Simulation summary

formula  space group  case  method  remark  computed Eg [eV]  lab value
CdHgSSe  R3m  at 4 GPa  DFT-LDA  -  0.00  -
CaMgGe₂Si₂  R3m  -1.5% uniaxial strain along [1-100]  r²SCAN  -  0.00  -
Pd₄GeSi  C2/m  -3.6% biaxial strain in the (001) plane, other dimensions held  GGA-PBEsol  -  0.00  -
3R-MoS2  R3m  -  GFN1-xTB (tight binding)  doubtful: it relaxed to a cell whose proportions differ from the given one's by over 8%  1.05  -
Ta₃CB₂  Amm2  on the lattice of Ta3CN2  r²SCAN  -  0.00  -
PdNiAuZn  P4/nmm  -  GGA-PBEsol  -  0.00  -
Ti3AlN  Pm-3m  -  r2SCAN+SOC  -  0.00  -
zinc-blende GaP  -  -  GW (G0W0@LDA)  -  2.27  band gap = 2.26 eV (300 K)